First-principles data

CuLaO2, (11-20)-cut slab, about 8 Å thick, with Y for the outermost La by HSEsol -> calculated smallest direct gap 3.782 eV
Al2AsP in P3m1 by LDA -> calculated smallest direct gap 1.733 eV
ordered In0.5Ga0.5P in P3m1, trigonal, (11-20) slab, 6.1 Å film by PBE -> calculated smallest direct gap 1.417 eV [measured: bulk In0.5Ga0.5P (alloy, F-43m): band gap = 1.85 eV (direct)]
YSeH in P-6m2, hexagonal, (11-20) slab, 5.7 Å film by PW91 -> calculated smallest direct gap 1.281 eV
Ge3SSeTe in P3m1, trigonal, atomically thin sheet, 1 layer by LDA (remark: doubtful: the gap is so narrow that the bands may be crossed or inverted) -> calculated smallest direct gap 0.626 eV
Ga2AlAs3 in Imm2, (010) surface, 6.0 Å film by r2SCAN -> calculated smallest direct gap 1.001 eV
CsCl-type caesium auride, (110) slab, 15.5 Å film by PBEsol -> calculated smallest direct gap 1.335 eV
corundum-type diindium trisulfide by PBE0@PBE -> calculated smallest direct gap 2.369 eV [measured: In2S3 (β, I41/amd): smallest direct gap = 2.03 eV (300 K, optical)]
ordered Ge0.8Si0.2 in C2/m, monoclinic, (100) slab, 5.7 Å film, hydrogen-capped by PBEsol -> calculated smallest direct gap 1.692 eV [measured: Ge0.8Si0.2 (hexagonal (lonsdaleite, 2H) random alloy, P63/mmc): band gap = 0.57 eV (nanostructure, 4 K, photoluminescence)]
CuPt-ordered In0.5Ga0.5Sb, (11-20) slab, 4.4 Å film by PBEsol -> calculated smallest direct gap 1.407 eV [measured: bulk In0.5Ga0.5Sb (alloy, F-43m): band gap = 0.43 eV]
cerussite (PbCO3) in Pnma, (001) surface, 17.1 Å film by HSE06@PBE -> calculated smallest direct gap 4.960 eV [measured: bulk PbCO3 (Pnma): band gap = 4.4 eV]
TiNaRbF6 in F-43m, cubic by r2SCAN -> calculated smallest direct gap 5.346 eV
ordered Ga0.2Al0.8Sb in Imm2, orthorhombic, (010) slab, 10.9 Å film by AM05 -> calculated smallest direct gap 1.254 eV [measured: Ga0.2Al0.8Sb (alloy, F-43m): band gap = 1.49 eV (300 K, cast ingot, p-type 8.6e17 to 2.8e18 cm-3, optical)]
GeSi2 in P-3m1, trigonal, (11-20) slab, 5.8 Å film, hydrogen-capped by LDA -> calculated smallest direct gap 1.410 eV
LiNbO3, (0001) film, about 9 Å thick, with H for the outermost Li by LDA -> calculated smallest direct gap 3.501 eV
MoSSe in P63mc, hexagonal by PBE -> calculated smallest direct gap 1.596 eV
1T-stannic selenide in P-3m1, trigonal, atomically thin sheet, 4 layers by HSEsol -> calculated smallest direct gap 1.474 eV [measured: bulk SnSe2 (CdI2 type, P-3m1): smallest direct gap = 1.62 eV (single crystal, 300 K, forbidden direct transitions, optical absorption edge)]
MoWS3Se in Pm, monoclinic by HSE06 -> calculated smallest direct gap 1.908 eV
Ge3Si in P3m1, (11-20) surface, 9.9 Å film, hydrogen-capped by HSE06 -> calculated smallest direct gap 2.086 eV
GaIn2N3 in Cmc21, orthorhombic, (100) slab, 10.4 Å film by HSE06@PBE -> calculated smallest direct gap 1.290 eV
rock-salt lithium hydride, (110) slab, 5.6 Å film by PBE -> calculated smallest direct gap 3.388 eV
orthorhombic tridymite (silicon(IV) oxide) in C2221, orthorhombic, (110) slab, 13.2 Å film by HSE06@PBE -> calculated smallest direct gap 3.506 eV [measured: bulk SiO2 (P42/mnm): optical gap = 8.75 eV (single crystal, 290 K, optical absorption threshold)]
Ge2BiSbTe5 in Cm, monoclinic, (010) slab, 12.1 Å film by r2SCAN -> calculated smallest direct gap 0.772 eV
SnGeSi in P3m1, trigonal, (11-20) slab, 6.2 Å film, hydrogen-capped by PBEsol -> calculated smallest direct gap 1.358 eV